DFT results

r2SCAN gives rhombohedral Ga3AlN3P in R3m, No. 160 ((0001) plane strained biaxially by -1%) a volume per atom of 13 Å³ per atom.
HISS gives monoclinic Na2NiPbO4 in P2/m, No. 10 a volume per atom of 12 Å³ per atom.
PET-OMat-S (machine-learned potential) gives monoclinic CuCr2S4 in P2/m, No. 10 a volume per atom of 17 Å³ per atom. As measured, CuCr2S4 (Fd-3m) has a volume of 16.91 Å³/atom (diffraction).
r²SCAN+D3(BJ) gives monoclinic Pd3TiTeSe7 in Cm, No. 8 a volume per atom of 22 Å³ per atom.